Calculated properties

vdW-DF3-opt2 predicts that HfAlSe (P4/nmm) (using the HfGaSe cell parameters) has a density of states within about 0.2 eV of the Fermi energy of 0.454 states/eV per atom.

When SrF2 (Fm-3m) is measured, the density is 4.24 g/cm³ (fluorite) and a = 5.8 Å (fluorite type). r2SCAN predicts that cubic strontium fluoride (Fm3̄m) (Pnma starting geometry) has a calculated density of 4.284 g cm⁻³, an average nearest-neighbour interatomic distance of 2.510 Å, a lattice constant a of 5.797 Å and a minimum distance from Sr to any other atom of 2.510 Å.

AFQMC predicts that copper aluminum disulfide (R3̄m) has a cohesive energy (E_coh) of 4.222 eV per atom.

r2SCAN gives YTi₅Al₄ (P4/mmm) a volume of 17.5 Å³ per atom.

As measured, Mg0.4Cd0.6Te (alloy, F-43m) has a band gap of 2.35 eV (film, 5 K). HSE06 gives ordered Mg₀.₄Cd₀.₆Te (R3m) ((101̄0)-plane biaxial strain: -1%) a computed bandgap energy of 1.98 eV.

PBEsol predicts that LiCuSc₂Se₄ (I4̄2m) has a ΔE_f of -1.15 eV per atom.

PET-MAD-S 1.6 (machine-learned potential) predicts that Ba₂NF (R3̄m) ((0001)-plane biaxial strain: +1.6%) has a strain-induced change in total energy of 3.446 meV per atom and a half-trace of the in-plane stress tensor (compression negative) of 1.488 GPa.

PET-MAD-S 1.6 (machine-learned potential) predicts that In3GaAl3P7 (R3m) has a Hill shear modulus of 38.70 GPa, a Hill Young's modulus E_H of 98.59 GPa, an elastic modulus C11 of 130.5 GPa, an elastic modulus C12 of 46.98 GPa, an elastic modulus C13 of 37.75 GPa and an elastic modulus C33 of 147.6 GPa.

In the lab, unstrained MgO (Fm-3m) shows a volume of 9.35 Å³/atom (300 K, diffraction). LC-ωPBE predicts that magnesium oxide (+1% [111] uniaxial strain) has a volume of 9.3 Å³ per atom.

LDA predicts that CsYIn2I4Br2 (P1) has a computed lowest direct bandgap of 2.303 eV.

As measured, unstrained Mg2PN3 (Cmc21) has a band gap of 5.0 eV (powder, diffuse reflectance). MGGAC predicts that wurtzite-derived Mg₂PN₃ ((100)-plane biaxial strain: +2%) has a computed bandgap energy of 4.49 eV.

PBEsol gives InGa₂BP₃Sb (Amm2) a volume of 20.8 Å³ per atom.

r2SCAN predicts that AgCuSc2Se4 (I-42m) (remark: without LO-TO splitting) has a highest-frequency Γ mode without LO–TO splitting of 274 cm-1.

PBEsol gives RbLiZnS2 (C2/c) (+4.5% biaxial strain in the (100) plane) a lowest ω_opt(Γ) (< 0 if imaginary) of 39.64 cm-1, a one-third of the trace of the high-frequency dielectric tensor of 4.452 and a static refractive index n(0) averaged over directions of 2.110.

HSE06 predicts that Al₃BP₃As (Pmm2) (+1.5% (001) biaxial strain, out-of-plane dimension fixed) has a computed lowest direct bandgap of 1.572 eV.

LDA predicts that Fe₈Co₂InSn (I4/mmm) has a density of states within about 0.4 eV of the Fermi energy of 1.123 states/eV per atom, a spin polarization P close to the Fermi level of -34.98 % and a highest spin moment of any atom of 2.550 Bohr magnetons.